Calculated properties

formula; space group; system; experiment; functional; remark; result
Al2 O5 Si1; #58; Ge at the Si position (Ge_Si), sublattice concentration 1/4; undoped Al2 O5 Si1 (andalusite, Pnnm): band gap = 9.2 eV (300 K, normal-incidence specular reflectance); DD-RSH-CAM; -; "theoretical widest gap near the Fermi level 9.197 eV; theoretical gap between filled and empty levels 9.197 eV"
chalcopyrite cadmium silicon diarsenide; #122; Sc at the Cd position (Sc_Cd), sublattice concentration 1/8; undoped CdSiAs2 (I-42d): band gap = 1.55 eV; hybrid DFT (HSE06); doubtful: the moment doesn't fit the electron count, so bands are partly filled on this k-mesh; "theoretical widest gap near the Fermi level 1.221 eV; theoretical gap between filled and empty levels 0.000 eV; net spin moment of the cell 0.750 μB; largest spin moment on one atom 0.361 μB"
Ba3SrNb2O9; P-3m1; Cu substituting for Nb, 1 in 4; -; PBE0; -; "theoretical widest gap near the Fermi level 3.044 eV; theoretical gap between filled and empty levels 2.234 eV"
orthorhombic CaZrO3; Pnma; Cd substituting for Zr, 1 in 8; -; hybrid DFT (HSE06); -; "theoretical widest gap near the Fermi level 3.816 eV; theoretical gap between filled and empty levels 0.777 eV; net spin moment of the cell 2 μB; largest spin moment on one atom 0.283 μB"